crystal & symmetry & case & theory & remark & result & observed \\
\hline
CaC2-type LaC2 & - & - & r²SCAN+rVV10 & - & cell parameter a 3.935 Å; c lattice constant 6.566 Å & a = 3.935, c = 6.571 Å (α, tetragonal CaC2 type) \\
olivine-type Cd2GeO4 & Pnma & on the r2SCAN structure & an optimally tuned hybrid with spin-orbit coupling & - & computed smallest direct band-gap energy Eg,dir 3.61 eV & - \\
Sr(NO3)2 & No. 205 & - & HSE06+D3 & - & electronic dielectric constant 2.41 & electronic permittivity 2.46 \\
zinc-blende GaSb & No. 216 & structure relaxed with r2SCAN+rVV10 & r²SCAN+rVV10 with independent particles and r²SCAN+rVV10's gap & at long wavelengths & refraction index 3.92; birefringence Δn 0.000 & refractive index 3.82 (at the band-gap energy) \\
Cr & Im-3m & - & LAK & - & cell parameter a 3.021 Å & a = 2.88 Å \\
chalcopyrite CuGaS2 & - & - & RPBE & the highest of several in any direction & longitudinal optical phonon frequency at the Γ point 354 cm-1 & - \\
K2SiO3 & P21/c & - & LAK & - & E_form -2.5 eV per atom & K2SiO3 (phase not stated): formation enthalpy -357.1 kcal/mol (single crystal, 298 K) \\
L21 Fe2VSn & - & - & r²SCAN0 & - & cell parameter a 6.249 Å & a = 5.959 Å (diffraction) \\
zinc-blende SiC & - & - & PBEsol, Reuss's bound at 300 K, on the crystal relaxed again in that & - & bulk elastic modulus 216 GPa & bulk modulus 225 GPa (cubic) \\
Sb2O5 & No. 15 & - & PBE0 & - & volume 11 Å^3/atom & volume 11.37 Å³/atom (diffraction) \\
orthorhombic EuMnO3 & - & - & r²SCANh & - & magnetization M 0.5 μB per atom & - \\
SiI4 & No. 205 & - & rVV10 & - & computed smallest direct band-gap energy Eg,dir 2.29 eV & - \\
Ba3V4O13 & C2/c & - & PBE+D3 & - & static k value 10 & static permittivity 9.6 (polycrystal, microwave dielectric measurement) \\
LiMgVO4 & No. 63 & - & HSE06+D3 & - & volume 10 Å^3/atom & volume 10.80 Å³/atom (293 K, diffraction) \\
YNi2B2C & I4/mmm & - & HSE06+D3 & - & volume 10 Å^3/atom & - \\
half-Heusler TiCoSb & No. 216 & - & revPBE & - & elastic stiffness coefficient c33 249 GPa; elastic stiffness coefficient c44 66.5 GPa; elastic stiffness coefficient c66 66.5 GPa & - \\
BaB6 & No. 221 & - & PBE+D3 & - & E_form -0.5 eV per atom & formation enthalpy -79.6 kcal/mol (298 K) \\
Sb2O3 & Fd-3m & - & BLYP & - & volume 23 Å^3/atom & volume 17.10 Å³/atom (diffraction) \\
Ba3InS4Cl & No. 140 & - & LDA & - & E_form -1.9 eV per atom & - \\
Fe3P & I-4 & - & PBEsol & - & effective isotropic shear modulus μ 90.9 GPa; E_iso 238 GPa; Poisson's ratio of a randomly oriented polycrystal 0.311; elastic stiffness coefficient c11 294 GPa; elastic stiffness coefficient c12 172 GPa; elastic stiffness coefficient c13 153 GPa & - \\
tetragonal TlInTe2 & No. 140 & structure relaxed with r2SCAN+rVV10 & LC-ωPBE & - & computed smallest direct band-gap energy Eg,dir 4.90 eV & - \\
Cs2CdGe3S8 & No. 19 & structure relaxed with r2SCAN+rVV10 & PBE0 & - & computed band gap 4.1 eV & band gap 3.38 eV (orthorhombic) \\
CsSmGeSe4 & No. 19 & - & vdW-DF3-opt2 & - & E_form -1.2 eV per atom & - \\
WAl4 & No. 8 & structure from r2SCAN relaxation & RPA & - & cohesive energy 4.44 eV per atom & - \\
orthorhombic BaI2 & - & - & r²SCAN-L & - & volume 43 Å^3/atom & volume 42.18 Å³/atom (diffraction) \\
Bi3(TeO6)(BO3) & No. 173 & - & r²SCAN+D3 & - & E_form -1.6 eV per atom & - \\
LaPt & No. 63 & - & PBE & - & volume 26 Å^3/atom & - \\
LuFe2O4 & R-3m & - & PBEsol & - & Fe spin moment 3.29 μB & - \\
Ba2ZnV2O8 & No. 14 & - & vdW-DF2 & - & cell parameter a 8.114 Å; b-axis length 16.594 Å; c lattice constant 6.313 Å; angle between the a and c axes 90.43 degrees & - \\
wurtzite CdS & - & - & MS2 & without LO-TO splitting & highest optical phonon frequency at Γ 296 cm-1 & CdS (F-43m): highest zone-centre phonon 246 cm⁻¹ (film, 4.1 nm, 100 K, in situ resonant Raman) \\
Tl2Te3 & No. 9 & - & HSE06 & - & computed smallest direct band-gap energy Eg,dir 1.21 eV & Tl2Te3 (C2/c): band gap 0.7 eV \\
Pb4V2O4(Se2O5)(SeO3)4 & Fdd2 & - & BEEF-vdW & - & volume 17 Å^3/atom & volume 15.07 Å³/atom (296 K, diffraction) \\